DFT results

| Formula | Space group | measured | Method | Remark | Result |
|---|---|---|---|---|---|
| BaAl(BO$_3$)F$_2$ (BABF) | P$\bar{6}$2c, hexagonal | optical gap 7.52 eV (UV absorption edge) | hybrid DFT (HSE06) | - | computed least direct gap 8.40 eV; computed band gap with spin-orbit coupling 8.30 eV |
| SrSn2O3 | Pcca | - | hybrid DFT (HSE06) | - | computed least direct gap 2.99 eV; computed band gap with spin-orbit coupling 2.76 eV; computed least direct gap with spin-orbit coupling 2.99 eV |
| In2WO6 | P42/mnm | - | hybrid DFT (HSE06) | - | computed least direct gap 3.07 eV; computed band gap with spin-orbit coupling 3.06 eV; computed least direct gap with spin-orbit coupling 3.06 eV |
| Nd4 O22 Si4 V5 | P$\bar{1}$, triclinic | - | hybrid DFT (HSE06) | 4f levels left out | computed least direct gap 1.28 eV |
| Ge2Sb2Se5 | P-3m1 | - | hybrid DFT (HSE06) | - | computed least direct gap 0.46 eV; computed band gap with spin-orbit coupling 0.39 eV; computed least direct gap with spin-orbit coupling 0.39 eV |
| K2 Se4 Sn1 Sr1 | I$\bar{4}$2m, tetragonal | - | hybrid DFT (HSE06) | - | computed least direct gap 2.87 eV; computed band gap with spin-orbit coupling 2.72 eV; computed least direct gap with spin-orbit coupling 2.72 eV |
| Bi1 Cl8 Na2 Sn1 | P2/m, monoclinic | - | hybrid DFT (HSE06) | - | computed least direct gap 1.06 eV; computed band gap with spin-orbit coupling 1.02 eV |
| Ag1 Cl6 K2 V1 | I4/m, tetragonal | - | hybrid DFT (HSE06) | - | computed least direct gap 2.90 eV |
| Ca1 Cl4 Cu1 | P2$_1$/c, monoclinic | - | r2SCAN+U+rVV10 | - | computed least direct gap 1.67 eV |
| Cu1 F6 Na1 Pb1 | P312, trigonal | - | hybrid DFT (HSE06) | - | computed least direct gap 2.44 eV; computed band gap with spin-orbit coupling 2.27 eV |
| K3 Li1 S8 Zr3 | R$\bar{3}$m, rhombohedral | - | hybrid DFT (HSE06) | - | computed least direct gap 1.90 eV; computed band gap with spin-orbit coupling 1.79 eV |
| CsLiSO$_4$ (cesium lithium sulfate) | Pnma, orthorhombic | - | hybrid DFT (HSE06) | - | computed least direct gap 7.13 eV; computed band gap with spin-orbit coupling 7.13 eV |